Calculated properties

Formula; Space group; Case; Method; Remark; Result; lab value
LaBi2FeO6; R3, no. 146; at 20 GPa; r²SCAN; -; maximum site-projected spin moment 4.044 μB; -
Sr3Fe4Ni2Ge6; Immm, no. 71; -; PBE; -; maximum site-projected spin moment 1.000 μB; -
V2Se2O11; C2/c; -; PBE+U; -; maximum site-projected spin moment 0.000 μB; -
Zr3Co8Al; R3m; -; PBE; -; maximum site-projected spin moment 0.860 μB; -
TiTaO4; P-42_1m, no. 113; -; HSE06; -; maximum site-projected spin moment 0.856 μB; -
NaLiMn2F7; Imm2; -; PBE+U; -; maximum site-projected spin moment 4.560 μB; -
Fe2Co3Pd3; P4mm, no. 99; on the lattice of Fe2Co3Ni3; PBEsol; -; maximum site-projected spin moment 2.757 μB; -
tetragonal La4310; -; -; PBE+U; -; maximum site-projected spin moment 1.560 μB; -
shandite Co3Sn2S2; -; +4.5% biaxial strain in the (10-10) plane, other dimensions held; PBE; -; "maximum site-projected spin moment 0.434 μB; strain energy 38.60 meV atom⁻¹; ⟨σ∥⟩ (tension positive) 7.816 GPa"; unstrained Co3Sn2S2 (rhombohedral shandite, R-3m): ordered moment = 0.3 μB (for Co, earlier transport measurements as cited)
LiCrTe2; P-3m1; -; vdW-DF-cx; -; maximum site-projected spin moment 3.025 μB; ordered moment = 2.36 μB (for Cr, 4 K, neutron powder diffraction)
CsVBr3; P6_3/mmc, no. 194; -; PBEsol; -; maximum site-projected spin moment 2.482 μB; ordered moment = 1.87 μB (CsNiCl3 type, for V, neutron diffraction)
Sr2Mn2O5; Pbam, no. 55; -; PBE+U; -; maximum site-projected spin moment 3.840 μB; ordered moment = 3.44 μB (for Mn, at 20 K, by neutron diffraction, on a powder)
SrAsFeMnO6; R3; -; MS2; -; maximum site-projected spin moment 2.547 μB; -
MnGeO3 (manganese metagermanate); R3c, no. 161; -; r²SCAN; -; maximum site-projected spin moment 4.502 μB; MnGeO3 (orthorhombic, Pbca): ordered moment = 4.37 μB (for Mn, 1.1 K, Mn I site)
HgMnHfF7; Cmcm, no. 63; -; r²SCAN; -; maximum site-projected spin moment 4.600 μB; -
BiFeO3; P4mm; at 3 GPa; rev-vdW-DF2; -; maximum site-projected spin moment 3.610 μB; BiFeO3 (rhombohedrally distorted perovskite, R3c) at ambient pressure: ordered moment = 4.11 μB (single crystal, for Fe)
KEuHfNbO6; F-43m, no. 216; -; HSEsol; -; maximum site-projected spin moment 6.877 μB; -
LiNiO2; C2/m; -; SCAN; -; maximum site-projected spin moment 0.905 μB; -
Sr2FeSnO6; P4/mmm, no. 123; -; LDA; -; maximum site-projected spin moment 2.828 μB; -
HfZrV2O8; C222, no. 21; -; PBE+U; -; maximum site-projected spin moment 1.008 μB; -
LiCrTiO4 (lithium chromium titanate); Imma, no. 74; -; LDA; -; maximum site-projected spin moment 2.412 μB; -
BaCu3Cr4O12; R-3, no. 148; -; r²SCAN; -; maximum site-projected spin moment 2.640 μB; -
Ca2TiRuO6; P4/mmm, no. 123; -; PBEsol; doubtful; maximum site-projected spin moment 0.175 μB; -
Sr2TiMnO6; P4/mmm, no. 123; +1.5% shear strain between [110] and [001]; PBE; not the ground state; maximum site-projected spin moment 2.588 μB; -